{"formula": "zircon-type VScO4", "xc": "DD-RSH-CAM", "calculated E_gap [eV]": 5.57, "expt.": "optical gap = 3.49 eV (77 K, lowest band of the luminescence excitation spectrum)"}